Calculated properties

crystal, symmetry, measured, functional, result
tetragonal Ti₂TcGa, P4/mmm, -, DFT (r2SCAN), mass density 7.21 g/cm^3; energy relative to competing phases -25 meV per atom; cohesive energy 5.24 eV atom⁻¹; Fermi-level density of states 0.33 per eV per atom
gamma-CsPbI₃, -, formation enthalpy = -538.9 kJ/mol (solution calorimetry in DMSO), r²SCAN+rVV10, E_form -1.2 eV atom⁻¹
orthorhombic BeSbF₅, Pnma, -, r²SCAN+rVV10, atomic volume 15 Å³ per atom
tetragonal Tl₂FeAuCl₆, I4/mmm, -, r²SCAN+U+rVV10, calculated smallest direct gap 0.74 eV
simple cubic P, -, "P (red): formation enthalpy = -18.4 kJ/mol (298 K, relative to white P)", r²SCAN+rVV10, E_form 0.1 eV atom⁻¹
hexagonal ScMg, P6̄m2, -, DFT (PBE), atomic volume 24 Å³ per atom
rhombohedral LiLa₂VO₆, R3̄, -, DFT (r2SCAN), mass density 6.20 g/cm^3; energy relative to competing phases 57 meV per atom; cohesive energy 6.31 eV atom⁻¹
Sr3Sm2Zr4F28, P21/c, -, PBE0, E_form -4.1 eV atom⁻¹
trigonal SrCuIO₆, P312, -, r²SCAN+rVV10, mass density 5.13 g/cm^3; energy relative to competing phases -34 meV per atom; cohesive energy 3.98 eV atom⁻¹
hexagonal CsFeGeO₄, P6₃, -, r²SCAN+U+rVV10, atomic volume 18 Å³ per atom
monoclinic ZnCr₂F₆, P2₁/c, -, a test of r²SCAN's magnetic order (no splitting calculated), HSE06 mean altermagnetic band splitting 0.000 eV
orthorhombic Ca₆CuGe, Pmc2₁, -, DFT (r2SCAN), E_form -0.2 eV atom⁻¹
triclinic Li₂MgTa₂O₇, P1̄, -, DFT (r2SCAN), total magnetic moment per atom 0.0 μB per atom
vacancy-ordered double perovskite Cs₂SnCl₆, Fm3̄m, -, optB86b-vdW, E_form -1.8 eV atom⁻¹
hexagonal AuCN, P6mm, -, rev-vdW-DF2, E_form 0.4 eV atom⁻¹
Sr4CaO5, I4/m, -, HSEsol, calculated energy gap 4.8 eV
tetragonal Pu₃Ru₂Ag, P4/mmm, -, DFT (PBE), mass density 13.75 g/cm^3; energy relative to competing phases 29 meV per atom; cohesive energy 4.44 eV atom⁻¹; Fermi-level density of states 2.52 per eV per atom
hexagonal Pt₂ZrAl, P6₃/mmc, -, DFT (r2SCAN), mass density 12.30 g/cm^3; energy relative to competing phases -53 meV per atom; cohesive energy 6.40 eV atom⁻¹; Fermi-level density of states 0.57 per eV per atom
orthorhombic PtSiS, Pca2₁, -, r²SCAN+rVV10, E_form -0.8 eV atom⁻¹
monoclinic CuZnAlCrSe₄, C2, -, r²SCAN+rVV10, atomic volume 22 Å³ per atom
tetragonal Sr₂FeO₃I, I4mm, -, r²SCANh, E_g (r2SCANh) 3.60 eV
monoclinic SbO₂F, P2₁/c, -, DFT (PBEsol), calculated energy gap 1.5 eV
hexagonal Sr₂Zn₂O(BO₃)₂, P6̄, -, DFT (r2SCAN), atomic volume 13 Å³ per atom
CeZnSn, P-6m2, -, DFT (r2SCAN), mass density 7.00 g/cm^3; energy relative to competing phases 26 meV per atom; cohesive energy 3.55 eV atom⁻¹; Fermi-level density of states 0.42 per eV per atom
Ta2Os, P-3m1, -, DFT (PBE), calculated energy gap 0.0 eV
monoclinic Cu₂GaAlSe₄, Pc, -, DFT (r2SCAN), E_form -0.7 eV atom⁻¹
trigonal EuPO₃, P3̄m1, -, r²SCAN+rVV10, mass density 5.59 g/cm^3; energy relative to competing phases 181 meV per atom; cohesive energy 5.69 eV atom⁻¹
cubic NaLi(BF₄)₂, F4̄3m, -, DFT (PBE), atomic volume 12 Å³ per atom
Cs3SbS4, Cmc21, -, DFT (r2SCAN), calculated energy gap 2.8 eV
trigonal PdF₃, P3̄1c, PdF3 (phase not stated): saturation moment per atom = 0.225 μB (4.2 K), DFT (r2SCAN), total magnetic moment per atom 0.0 μB per atom
LaTh6Au3, P63mc, -, DFT (r2SCAN), total magnetic moment per atom 0.0 μB per atom
monoclinic LiAgF₄, C2/m, -, diffusion Monte Carlo on cohesion (with LDA's fixed nodes), diffusion Monte Carlo cohesive energy 3.01 eV atom⁻¹